First-principles data

Formula	Symmetry	Case	Method	Remark	Result	experimental value
MgZnO$_{2}$(11-20)	No. 156	film 9.8 angstroms in thickness	GGA-PBEsol	-	surface energy σ 1.23 J/m^2	-
LiBeP(100)	No. 129	film 9.0 angstroms in thickness	GGA-PBE	-	valence band maximum below the vacuum level 4.44 eV	-
eta-AuSn$_{4}$	No. 68	-	r2SCAN meta-GGA	-	atomic volume 25.5 A^3/atom	AuSn4 (Aea2): volume 24.84 Å³/atom (diffraction)
Hg$_{3}$AsSe$_{3}$SI	No. 186	freestanding sheet, 3L	PBE+D3(BJ)	doubtful	valence band maximum below the vacuum level 4.82 eV	-